Calculated properties

Compound  Space group  Case  Theory  Remark  Result  experiment
ZrGaH$_3$ (zirconium gallium hydride)  Cmcm, #63  (001)-oriented surface, 8.2 Å thick layer  GGA-PBEsol  doubtful: the cell's symmetry or starting geometry may have kept it from a lower structure  electronic density of states near the Fermi level (within about 0.2 eV) 0.228 states/eV per atom  -
wurtzite SiGe(10$\bar{1}$0) surface  -  16.9 Å layer with hydrogen surface passivation  SCAN  -  ionisation energy 4.4 eV  -
MgMn$_6$Ge$_6$ (magnesium manganese germanide)  P6/mmm, #191  -  r²SCAN  -  density 7.051 g/cm3; avg. NN distance r$_{NN}$ 2.550 angstrom; lattice parameter a 5.148 angstrom; c-axis lattice parameter 8.101 angstrom; average nearest-neighbor distance around Ge (CN = 6) 2.563 angstrom  a = 5.203, c = 8.091 Å (X-ray powder diffraction)
GaAlNP  R3m, #160  neutral gallium-on-phosphorus antisite defect, pure-element reservoirs, 28-atom supercell  GGA-PBE  -  formation enthalpy 2.8 eV  -
SrBiSbO$_6$  P312, #149  -  GGA-PBEsol  -  ⟨ε$_∞$⟩ 4.007; zero-frequency electronic refractive index (directional average) 2.002  -
Re$_2$MoO$_9$ (rhenium molybdenum oxide)  P$\bar{3}$m1, #164  -  GGA-PBEsol  -  density 6.308 g/cm3; avg. NN distance r$_{NN}$ 1.878 angstrom; lattice parameter a 5.335 angstrom; c-axis lattice parameter 6.540 angstrom; average nearest-neighbor distance around Re (CN = 6) 1.881 angstrom  -
HfSeTe  -  isolated sheet  HSE  -  E$_{vac}$ − E$_{CBM}$ 4.6 eV  -
rhombohedral MoS$_2$  -  isolated sheet, 1-layer  rev-vdW-DF2  -  E$_{vac}$ − E$_{CBM}$ 4.4 eV  MoS2 (P63/mmc): electron affinity = 4 eV
HfSn$_2$S$_5$Se  -  isolated sheet  GGA-PBEsol  -  lattice parameter a 3.649 angstrom; length of lattice vector b 19.09 angstrom; avg. NN distance r$_{NN}$ 2.565 angstrom; z$_{max}$ − z$_{min}$ of the atomic positions 3.119 angstrom; average nearest-neighbor distance around S (CN = 3) 2.564 angstrom  -
Cd2PCl  R3m  -  GGA-PBEsol  -  atomic volume 27 A^3/atom  -
C15 CaAl2  Fd-3m  neutral Al-on-Ca antisite, 24-atom cell, Al-rich  r²SCAN  -  formation enthalpy 0.9 eV  -
NaSnN  P63mc  (11-20) surface, 6.6 Å film  r2SCAN+D3(BJ)  -  E$_{vac}$ − E$_{CBM}$ 2.6 eV  -
WMoTe4  Pmma  -  rSCAN  -  computed E$_g$^dir 0.919 eV  -
Ce$_2$YO$_3$ (cerium yttrium oxide)  P$\bar{3}$m1, #164  gadolinium substitutional on yttrium, sublattice concentration 1/4  PET-OMat-S (machine-learned potential)  -  substitution energy E$_{sub}$ 0.1 eV  -
Si$_2$CGe  P3m1, #156  -  GGA-PBEsol  -  lattice parameter a 3.378 angstrom; c-axis lattice parameter 18.05 angstrom  -
wurtzite CdS  P6$_3$mc, #186  -  PBE0@PBE  -  computed E$_g$^dir 2.736 eV  band gap = 2.4 eV (greenockite)